DFT results

Crystal & Space group & Functional & Atomic volume [Å³/atom] & experiment \\
\hline
Ni₂MgSi & #225 & DFT (r2SCAN) & 12 & - \\
PbNaP & #186 & r2SCAN+rVV10 & 27 & - \\
La2MgGe2 & P4/mbm & r2SCAN+rVV10 & 26 & - \\
ordered GeAs₀.₇₅P₁.₂₅ & #8 & optB86b-vdW & 23 & - \\
Th3GeC2 & P63/mmc & DFT-PBEsol & 21 & - \\
Be₂WB₂ & #164 & DFT (r2SCAN) & 9 & - \\
BiAc₅S₄ & #87 & r2SCAN+rVV10 & 31 & - \\
SnIn₃PSe₃ & #156 & rev-vdW-DF2 & 29 & - \\
CrB-type GaSc & - & DFT (r2SCAN) & 20 & volume = 19.98 Å³/atom (diffraction) \\
SmPrO₂Te & #129 & DFT (r2SCAN) & 21 & - \\
ordered Ba₀.₅Sr₀.₅O & #227 & hybrid DFT (HSE06) & 19 & - \\
CaAgF₃ & #161 & r2SCAN+rVV10 & 15 & - \\
PtLi₂P & #166 & DFT (r2SCAN) & 15 & - \\
K2NiP & Amm2 & r2SCAN+rVV10 & 25 & - \\
Ru₂FeHf & #225 & DFT (r2SCAN) & 15 & - \\
Cs₂Ti₂O₅ (cesium dititanate) & #12 & DFT (r2SCAN) & 18 & - \\
S₃O₈ & #1 & r2SCAN+rVV10 & 16 & - \\
rock-salt ZrN & Fm-3m & DFT-PBEsol & 12 & volume = 11.99 Å³/atom (diffraction) \\
CaSnTe2 & P4/mmm & r2SCAN+rVV10 & 32 & - \\
Ga₂ZnPt₃ & #191 & DFT (r2SCAN) & 17 & - \\
PdHgCd2 & I4/mmm & DFT (r2SCAN) & 19 & - \\
Ta₂Li₈O₅F₄ & #10 & r2SCAN+rVV10 & 9 & - \\
ScFeB4 & Cmmm & DFT (r2SCAN) & 9 & - \\
Ni₄KAs₂ & #166 & DFT (r2SCAN) & 16 & - \\